At the PBEsol+DMFT level, Cr4ZrSe8 (P-3m1, no. 164) (biaxially strained by +2.25% in the (0001) plane) shows a largest lasting moment of a d shell in the paramagnet of 3.107 μB and a largest instantaneous moment of a d shell of 3.356 μB.
At the PET-OMat-S (machine-learned potential) level, Nb8Os (I4/mmm, no. 139) shows an elastic constant C44 of 31.90 GPa, a Poisson's ratio (Hill average) of 0.396, a longitudinal speed of sound in a polycrystal of 5.061 km/s, a transverse speed of sound in a polycrystal of 2.101 km/s and an elastic Debye temperature of 271.0 K.
According to WC, MnFe5Pt2 (I4/mmm) has a net magnetic moment of 2.0 μB per atom.
At the rVV10 level, C2Br3N (Cmc21, no. 36) (P = 3 GPa) shows a volume of 20 Å³ per atom.
Measurements on unstrained AlPO4 (phase not stated) find an optical gap of 8.1 eV. According to HSE06@PBE, beta-quartz-type AlPO4 (biaxially strained by +2% in the (0001) plane) has a theoretical band gap of 7.4 eV.
At the MS2 level, HfMoNb (P3m1, no. 156) shows a theoretical band gap of 0.0 eV.
At the DFT-PBEsol level, BaAu (Pnma, no. 62) shows a density of states within about 0.2 eV of the Fermi level of 0.631 states/eV per atom.
According to hybrid DFT (HSE06), Ga6AlN3As4 (Imm2, no. 44) has a theoretical smallest direct gap of 0.419 eV.
At the hybrid DFT (HSE06) level, InB3N2As2 (Pmm2) shows a theoretical band gap of 0.4 eV.
Experimentally, MoPt2 (Immm) has a volume of 14.77 Å³/atom (diffraction). According to MEAM (force field), MoPt2 (Immm, no. 71) has a volume of 15 Å³ per atom.
According to MACE-MPA-0 (machine-learned potential), NbSn3S7Se (R3m, no. 160) has a shear modulus (Hill average) of 21.88 GPa, a Young's modulus (Hill average) of 55.14 GPa, an elastic constant C11 of 70.65 GPa, an elastic constant C12 of 22.80 GPa, an elastic constant C13 of 19.08 GPa and an elastic constant C33 of 82.10 GPa.
According to DFT (LDA), Sn3GeO8 (Pmmm) has a mean electron effective mass of 0.16 electron masses.
According to DFT-PBEsol, MnHg3Se4 (P-43m, no. 215) (biaxially strained by +1% in the (111) plane) (remark: doubtful: the differences between the cells may be largely numerical noise or rounding) has an orbital moment of the most magnetic element of 0.012 μB.
According to MACE-MPA-0 (machine-learned potential), Ca2LaSbO6 (P21/c, no. 14) has a formation energy of -2.8 eV per atom.
Experiment gives CO2 (Pa-3) a volume of 14.82 Å³/atom (150 K, diffraction). According to r²SCAN+rVV10, CO2 (C2/m, no. 12) has a volume of 10 Å³ per atom.
At the r²SCAN+rVV10 level, Sc4ZrFe5 (P4/mmm, no. 123) (P = 6 GPa) (remark: doubtful) shows a net magnetic moment of 0.7 μB per atom.